According to r2SCAN meta-GGA, MgTl3 (space group Imm2) has a formation energy of 0.03 eV/atom.
At the r2SCAN meta-GGA level, CaPb2GeS4 (space group R-3m) shows a formation energy of -0.95 eV/atom.
According to r2SCAN meta-GGA, Ru2Os8B13H (space group R3m) has a formation energy of -0.24 eV/atom.
At the r2SCAN meta-GGA level, lutetium phosphate (LuPO4) (space group Cmcm) shows a formation energy of -3.22 eV/atom. When LuPO4 (I41/amd) is measured, the formation enthalpy is -1956 kJ/mol, or -3.378 eV/atom (powder, 298.15 K, oxide-melt solution calorimetry).
At the HSE06 hybrid DFT level, KNbN2 (space group Pbca) shows a formation energy of -0.86 eV/atom.
According to r2SCAN+rVV10, RbNF6 (space group R-3) has a formation energy of -0.85 eV/atom.
According to r2SCAN meta-GGA, defect chalcopyrite CdAl2S4 (space group I-4) has a formation energy of -1.17 eV/atom.
According to BEEF-vdW, YbCuGe (space group P63/mmc) has a formation energy of -0.48 eV/atom.
According to DFT (PBE), BaBi (space group P63/mmc) has a formation energy of -0.89 eV/atom.
According to r2SCAN+rVV10, Bi4SnS7 (space group P-3m1) has a formation energy of -0.42 eV/atom.
At the r2SCAN meta-GGA level, NaTa(BO3)2 (space group P-31c) shows a formation energy of -2.73 eV/atom.
According to r2SCAN meta-GGA, La2NiGa10 (space group I4/mmm) has a formation energy of -0.54 eV/atom.
According to r2SCAN meta-GGA, PbCeV2O8 (space group I-4m2) has a formation energy of -2.67 eV/atom.
At the vdW-DF-cx level, TlSe-type InGaSe2 (space group I4/mcm) shows a formation energy of -0.48 eV/atom.
According to r2SCAN+rVV10, Sb(SO4)F (space group P-1) has a formation energy of -1.64 eV/atom.
At the r2SCAN+D4 level, lithium tetrachloroiodate (LiICl4) (space group C2/c) shows a formation energy of -0.92 eV/atom.
According to r2SCAN meta-GGA, LiNbRu2 (space group Fm-3m) has a formation energy of -0.12 eV/atom.
At the r2SCAN meta-GGA level, PrRhAs (space group I41md) shows a formation energy of -1.23 eV/atom.
At the r2SCAN meta-GGA level, Ru2H (space group P-31m) shows a formation energy of 0.11 eV/atom.
According to r2SCAN meta-GGA, Ti6PtCd (space group Pm-3) has a formation energy of -0.32 eV/atom.
According to r2SCAN+rVV10, chalcopyrite InGaP2 has a formation energy of -0.42 eV/atom.
According to r2SCAN+rVV10, KAg5Se (space group P4/nmm) has a formation energy of -0.30 eV/atom.
At the r2SCAN+U level, WO3 (space group P6mm) shows a formation energy of -2.18 eV/atom. Experimentally, WO3 (P21/c) has a formation enthalpy of -201.45 kcal/mol, or -2.1839 eV/atom (298 K, yellow form).
According to r2SCAN meta-GGA, NiCr2Se2S2 (space group C2/m) has a formation energy of -0.74 eV/atom.